First-principles data

Calculations on VPtSSe<sub>3</sub> (P3m1) with r²SCAN+D3(BJ) yield an electronic density of states near the Fermi level (within about 0.2 eV) of 0.447 states/eV per atom, a spin polarization P close to the Fermi level of 74.08 % and a largest local magnetic moment (spin contribution) of 1.444 Bohr magnetons.
Calculations on HfGeTi<sub>2</sub>O<sub>8</sub> (Pmm2) (-3% biaxial strain in the (001) plane, other dimensions held) with r²SCAN+rVV10 yield a calculated VBM–CBM gap of 3.12 eV.
With DFT-PBE, we obtain for wolframite-type ScTaO4 (P2/c) a mean distance d<sub>avg</sub> of the 6 nearest atoms from the Sc site of 2.136 Å.
Calculations on Co<sub>4</sub>GePt (P-6m2) (on the lattice of Co4GeSi) with DFT-PBE yield a mean nearest-neighbour (NN) spacing of 2.342 Å and a mean distance d<sub>avg</sub> of the 11 nearest atoms from the Pt site of 2.485 Å.
Calculations on a 2D slab of GeSb<sub>2</sub>Se<sub>2</sub>Te<sub>2</sub> with DFT-r2SCAN (remark: doubtful: the k-points may have missed a band edge, or a crossing of bands) yield an electron affinity of 3.92 eV.
With SevenNet-l3i5 (machine-learned potential), we obtain for ordered SnSi<sub>1.5</sub>Ge<sub>0.5</sub>C<sub>2</sub> (Cm) (+3% biaxial strain in the (001) plane, other dimensions held) a strain energy per atom of 24.96 meV/atom and a mean in-plane stress σ<sub>∥</sub> (positive = tensile) of 8.517 GPa.
Measurements on unstrained InS (Pnnm) find a volume of 23.29 Å³/atom (diffraction). With CHGNet 0.3.0+D3(BJ) (machine-learned potential), we obtain for InS (C2/m) (+3% biaxial strain in the (010) plane) (remark: doubtful: it relaxed to a cell whose proportions differ from the given one's by over 8%) an average volume per atom of 24.0 A^3/atom.
Calculations on Ba<sub>2</sub>SrTi<sub>3</sub>O<sub>9</sub> (barium strontium titanium oxide) (Cm) (+0.5% biaxial strain in the (001) plane) with DFT-PBE yield an average volume per atom of 13.1 A^3/atom.